Computed values

| crystal | symmetry | method | shear modulus G [GPa] | Young's modulus (Y) [GPa] | experiment |
|---|---|---|---|---|---|
| Ca2Ru2Al2B | C2/m | DFT (r2SCAN) | 33 | 86 | - |
| Tl2Ca2Te3 | R-3m | DFT (r2SCAN) | 16 | 39 | - |
| trigonal InSiAsO6 | P312, trigonal | r2SCAN+rVV10 | 116 | 295 | - |
| orthorhombic PbVO3Cl | Pnma, orthorhombic | r2SCAN+rVV10 | 22 | 58 | - |
| TaCo4Al3 | I4/mmm | DFT (r2SCAN) | 119 | 297 | - |
| monoclinic Bi2Sb3Te5 | Pm, monoclinic | r2SCAN+U+rVV10 | 14 | 36 | - |
| Cs3BiS3 | P213 | r2SCAN+rVV10 | 7 | 17 | - |
| orthorhombic Zr2IrAu2Zn | Amm2, orthorhombic | DFT-LDA | 60 | 162 | - |
| rhombohedral bismuth sulfide | R-3m, rhombohedral | r2SCAN+rVV10 | 21 | 53 | Bi2S3 (Pnma): Young's modulus = 41.5 GPa |
| full-Heusler Fe2TaAl | - | DFT (r2SCAN) | 162 | 397 | - |
| rhombohedral SrCaBiTaO6 | R3, rhombohedral | DFT (r2SCAN) | 48 | 122 | - |
| cubic Pd3Ga7 | Im-3m, cubic | DFT (r2SCAN) | 48 | 125 | - |